DFT results

r2SCAN+SOC run on La₄Zn₂Al intermetallic (R-3m) finished: D(E) averaged from about 0.2 eV below to about 0.2 eV above EF = 0.974 states/eV per atom
LDA run on Cd₅S₄Te (I-4) finished: average volume per atom = 25.2 Å3/atom
GGA-PBEsol run on beryllium copper gallium selenide (BeCuGaSe₃) (Cc) (remark: doubtful: it relaxed to a cell whose proportions differ from the given one's by over 8%) finished: average volume per atom = 20.0 Å3/atom
rMS-RPBEl run on MgTiHgGa intermetallic (Pmmm) finished: D(E) averaged from about 0.2 eV below to about 0.2 eV above EF = 0.481 states/eV per atom, avg. Fermi velocity vF = 4.345 10⁵ m/s
MS1 run on Cu₃Ag₆In₂ intermetallic (C2/m), using the Au₃Ag₆In₂ cell parameters finished: calculated band gap = 0.00 eV
SCAN run on Lu₃O₄I (P4/mmm) finished: calculated band gap = 1.69 eV
GGA-PBEsol run on MgCd2Hg2Se5 (I-4m2), +1.6% biaxial strain in the (001) plane finished: average volume per atom = 28.3 Å3/atom
r²SCAN run on InGa₂ intermetallic (I4/mmm), +2% biaxial strain parallel to (001) (remark: doubtful: the k-mesh, or the interpolation on it, may be too coarse) finished: average volume per atom = 21.3 Å3/atom
vdW-DF-cx run on COTe (R3m) finished: orientationally averaged effective hole mass (harmonic average) = 1.549 m₀
r²SCAN run on Ba₂Rh₂Zn intermetallic (Immm) (remark: doubtful) finished: relative energy E_rel (reference: R-3m structure) = 14.39 meV/atom
r²SCAN run on Ti₄RuAu intermetallic (P4/mmm), uniaxial [001] strain of +3.6%, laterally clamped finished: reflectance (589 nm) = 59.66 %, 589 nm refractive index = 3.713, extinction coefficient at 589 nm = 3.821, 193 nm refractive index = 1.138, extinction coefficient at 193 nm = 2.377
r²SCAN run on hafnium titanium tin oxide (HfTi₅Sn₂O) (Cm), using the Ti₅CrSn₂O cell parameters finished: D(E) averaged from about 0.2 eV below to about 0.2 eV above EF = 0.737 states/eV per atom
r²SCAN run on rubidium sodium lanthanum fluoride (Rb₂NaLaF₆) (I4/m) finished: ΔHf = -3.50 eV/atom
HSE run on Al2PAs (P4/mmm) finished: D(E) averaged from about 0.2 eV below to about 0.2 eV above EF = 0.261 states/eV per atom, avg. Fermi velocity vF = 7.197 10⁵ m/s
MS2 run on NaLiSc2S4 (P3m1), -4.5% biaxial strain in the (0001) plane, other dimensions held finished: orientationally averaged effective hole mass (harmonic average) = 0.506 m₀
mBEEF run on elpasolite cesium sodium scandium chloride, -1% biaxial strain parallel to (001) finished: calculated band gap = 4.50 eV
HSEsol run on Mg₂Ti₂Ir₂InAl (P-4m2), -0.5% biaxial strain parallel to (001) finished: calculated band gap = 1.20 eV
r²SCAN run on PtNi₇ intermetallic (P-6m2) finished: average volume per atom = 11.3 Å3/atom
r²SCAN run on Y₃NiZn₂Al₃ intermetallic (P-62m) finished: D(E) averaged from about 0.2 eV below to about 0.2 eV above EF = 0.606 states/eV per atom
MACE-MPA-0 (machine-learned potential) run on RuCoSi4 (R-3m) finished: ΔHf = -0.37 eV/atom
WC run on Lu₃Ru₂Pt intermetallic (P4/mmm) (remark: doubtful: it includes the strain energy of another functional's geometry) finished: ΔHf = -0.75 eV/atom
r²SCAN run on cobalt platinum nickel silicide (CoPt₂Ni₃Si₆) (P4mm) finished: a = 3.246 Å, lattice constant c = 14.23 Å, mass density = 8.785 g/cm^3, mean nearest-neighbour (NN) spacing = 2.321 Å
LDA run on L21 TiCo₂Al (remark: doubtful) finished: average volume per atom = 11.6 Å3/atom
r²SCAN run on barium strontium oxide (BaSr₂O₃) (C2/c) finished: orientationally averaged effective hole mass (harmonic average) = 1.709 m₀, energy relative to the ordered Immm structure = -0.553 meV/atom
HSE run on La₂Zn₅Ga₃ intermetallic (P-4m2) finished: lowest zone-center optical phonon frequency (negative if imaginary) = 54.76 cm-1
GGA-PBEsol run on lutetium vanadium oxide (Lu₂V₂O₇) (Fd-3m), using the Lu₂Zr₂O₇ cell parameters finished: D(E) averaged from about 0.4 eV below to about 0.4 eV above EF = 0.505 states/eV per atom, spin polarization near the Fermi level = 99.08 %, largest local magnetic moment (spin contribution) = 1.046 μB [lab value: unstrained Lu2V2O7 (Fd-3m): ordered moment = 0.95 μB (powder, for V, 5 K, SQUID saturation moment per V)]
HSE12 run on copper silicide (Cu₄Si) (I4/m) finished: average volume per atom = 12.0 Å3/atom
GGA-PBEsol run on KRuS3 (R-3m) (remark: doubtful: two programs disagree under PBEsol) finished: 589 nm refractive index = 2.454
GGA-PBEsol run on lithium gold telluride (Li₃AuTe₂) (I4₁32) finished: ΔHf = -0.75 eV/atom
r2SCAN+D3(BJ)-ATM run on C₆Cl₂N₄S₂ (P2₁/c), pressurized to 2 GPa finished: orientationally averaged effective hole mass (harmonic average) = 3.005 m₀
r²SCAN run on GeMg₄O₅ (I4/mmm), pressurized to 15 GPa finished: ΔV/V = -7.925 %
LDA run on Mg2TaS3 (P-3m1) (remark: without LO-TO splitting) finished: top zone-centre optical mode = 385 cm-1